DFT results

Zn₄SSe₃ (#156), ε_biax = -0.5% in the (0001) plane by PET-OMAD-S (machine-learned potential) → volume 21 Å³/atom
HfZrSe₃Te (#156), ε_biax = +2% in the (0001) plane by rev-vdW-DF2 → volume 27 Å³/atom
Zn₂PBr (#122) by DFT (r2SCAN) → volume 23 Å³/atom
TaIr₂In (#139) by PET-OMAD-S (machine-learned potential) → volume 16 Å³/atom
CdZnAl₃InO₈ (#8) by DFT (r2SCAN) → volume 11 Å³/atom
wolframite-type MgMoO4 (P2/c) by r²SCAN+rVV10 → volume 11 Å³/atom [experiment: MgMoO4 (C2/m): volume = 13.23 Å³/atom (293 K, diffraction)]
L21 TiCu₂Al, ε_biax = -1.6% in the (001) plane by EAM (force field) → volume 15 Å³/atom [experiment: unstrained TiCu2Al (Fm-3m): volume = 13.66 Å³/atom (diffraction)]
RuIr₇ (#225) by TM → volume 14 Å³/atom